First-principles data

According to rev-vdW-DF2, Pt$_{2}$MoTaSe$_{8}$ [No. 187] (ε_[1$\bar{1}$00] = +1.6%, uniaxial) has a density of states within about 0.4 eV of the Fermi level of 0.552 states/eV per atom, an energy relative to the unstrained cell of 1.731 meV/atom and a uniaxial stress, positive in tension of 1.607 GPa.

According to GGA-PBEsol, Mn3PtO [P-4m2] has a volume of 11.9 Å³/atom.

According to PET-OMAD-S (machine-learned potential), ordered Cd$_{1.5}$Zn$_{1.5}$CTe [No. 35] has a lowest optical phonon at the zone centre (negative if imaginary) of 12.82 cm⁻¹.

At the DFT-LDA level, half-Heusler FeTiSb shows a volume of 16.2 Å³/atom.

According to GGA-PBE, RuPd [No. 123] has an elastic constant C13 of 184.1 GPa, an elastic constant C33 of 325.7 GPa, an elastic constant C44 of 148.7 GPa, a Poisson's ratio (Hill average) of 0.295, a longitudinal speed of sound in a polycrystal of 5.721 km/s and a transverse speed of sound in a polycrystal of 3.085 km/s.

According to GW (G0W0 from PBE), ordered In$_{0.5}$Ga$_{0.5}$N [No. 156] has a theoretical band gap of 0.77 eV. Measurements on In0.5Ga0.5N (alloy, wurtzite, P63mc) find a band gap of 1.75 eV (film, 295 K, optical absorption).

According to DFT-LDA, ordered Sn$_{0.2}$Ge$_{0.8}$Se [No. 8] (ε$_{biax}$ = -3% in the (001) plane) has an energy relative to the unstrained cell of 13.36 meV/atom and a mean in-plane stress, positive in tension of -3.096 GPa.

According to PET-OMAD-S (machine-learned potential), tetragonal SiS2 [I-42d] (+1.6% biaxial strain in the (001) plane, other dimensions held) has an energy relative to the unstrained cell of 1.680 meV/atom and a mean in-plane stress, positive in tension of 0.812 GPa.

According to r²SCAN, elpasolite AlNaK$_{2}$F$_{6}$ (ε$_{biax}$ = -2.25% in the (111) plane) has a static permittivity of 5.7.

At the PBE+U level, MnBiKO$_{4}$ [No. 33] shows an energy of formation of -1.69 eV/atom.

At the LAK level, PtNi [No. 221] shows a density of states within about 0.2 eV of the Fermi level of 1.486 states/eV per atom and a mean Fermi velocity of 3.581 10⁵ m/s.

At the EAM (force field) level, 4H-Ag (ε_[1$\bar{1}$00] = -0.75%, uniaxial) (remark: without LO-TO splitting) shows a top optical phonon of 165 cm-1.

At the WC level, orthorhombic CaTiO3 [Pnma] shows a volume of 11.1 Å³/atom. Experimentally, it has a volume of 11.18 Å³/atom (diffraction).

At the GW (G0W0 from PBE) level, tetragonal BaO2 [I4/mmm] (+2% uniaxial strain along [100]) shows a theoretical band gap of 3.83 eV.

At the r²SCAN+rVV10 level, HfRuN2 [P3m1] shows a mean Fermi velocity of 2.699 10⁵ m/s.

At the PBE0@PBE level, ordered RbTa$_{0.5}$Nb$_{0.5}$O$_{3}$ [No. 123] shows a theoretical band gap of 4.01 eV.